Cu$_4$Sn$_2$Se$_3$STe$_2$ (P1) by r2SCAN -> bulk modulus 59 GPa
MgHfIrZn (F$\bar{4}$3m) by PBEsol -> bulk modulus 145 GPa
CsLiTeO$_4$ (F$\bar{4}$3m) by AM05 -> bulk modulus 29 GPa
MgSn$_2$As$_2$ (Cmc2$_1$) by PBEsol -> bulk modulus 45 GPa
Ti$_2$PtAl$_5$ (Cmmm) by PET-MAD-S 1.6 (machine-learned potential) -> bulk modulus 124 GPa
CsKPbF$_6$ (P312) by SevenNet-l3i5 (machine-learned potential) -> bulk modulus 15 GPa
Nb$_2$AuC (R3m) by PET-OMAD-S (machine-learned potential) -> bulk modulus 188 GPa
Li$_2$ThPbSe$_4$ (P2/m) by PET-MAD-S 1.6 (machine-learned potential) -> bulk modulus 39 GPa
MgCd3S2Se2 (R3m) by PBEsol -> bulk modulus 55 GPa
LiAsN$_2$ (I$\bar{4}$2d) by HSE06 -> bulk modulus 116 GPa
Ca$_4$AsPO (I4mm) by PBEsol -> bulk modulus 62 GPa
WSi$_3$C$_4$ (Amm2) by PBEsol -> bulk modulus 216 GPa
MoB$_2$ (Pmmn) by PET-OMAD-S (machine-learned potential) -> bulk modulus 271 GPa; vs experiment: MoB2 (R-3m): bulk modulus 314 GPa (powder, synchrotron XRD in diamond anvil cell to 24.1 GPa)
TlMgScCl6 (P312) by HSE06 -> bulk modulus 18 GPa
VAl (Cmmm) by PBEsol -> bulk modulus 154 GPa
HgI$_2$Cl (P1) by PET-MAD-S 1.6+D3(BJ) (machine-learned potential) -> bulk modulus 10 GPa
NaAg$_2$Cl$_3$ (I4/mmm) by HSE06 -> bulk modulus 36 GPa
Mg3AgGa2Al3 (P-62m) by PBEsol -> bulk modulus 69 GPa
NbW (Cmmm) by PET-OMAD-S (machine-learned potential) -> bulk modulus 217 GPa
Cd$_2$ZnSeTe$_2$ (Imm2) by Stillinger-Weber (force field) -> bulk modulus 51 GPa
Cu$_2$YGaS$_4$ (I$\bar{4}$) by MACE-MPA-0 (machine-learned potential) -> bulk modulus 61 GPa
IrZn$_6$ (Fm$\bar{3}$m) by PBEsol -> bulk modulus 128 GPa
NbRh3Ga2 (P4/mmm) by HSE06 -> bulk modulus 231 GPa
La$_3$GaO (Pm$\bar{3}$m) by PBEsol -> bulk modulus 75 GPa